Pt3Ir5 [#123] by MACE-MPA-0 (machine-learned potential) -> energy of formation 0.05 eV per atom
NbRbF3 [#221] by r2SCAN+D3(BJ) (remark: doubtful: the cells may be in different spin or electronic states, so their differences needn't come from the stated change) -> energy of formation -2.31 eV per atom
TaCaN2 [#166] by DFT-LDA (remark: doubtful: it includes the strain energy of another functional's geometry) -> energy of formation -1.91 eV per atom [measured: formation enthalpy = -643.7 kJ/mol (powder, high-temperature oxide melt drop solution calorimetry)]
Ag3Co4Ti [#139] by r²SCAN (remark: doubtful) -> energy of formation 0.23 eV per atom
Cu2SrGeS3Se [#1] by GGA-PBEsol -> energy of formation -0.77 eV per atom
In4NP2As [#8] by N12 -> energy of formation 0.01 eV per atom
CuNi2Fe [#123] by GGA-PBEsol -> energy of formation -0.01 eV per atom
CdPb2S3 [#63] by DFT-LDA -> energy of formation -0.59 eV per atom
GaTa2C [#160] by HSE -> energy of formation -0.65 eV per atom
Ba2SrWO6 [Fm-3m] by SCAN+rVV10 -> energy of formation -3.05 eV per atom
Pt2Hf2Sr [#139] by r²SCAN -> energy of formation -0.92 eV per atom
Al6VTi [#123] by HSE -> energy of formation -0.39 eV per atom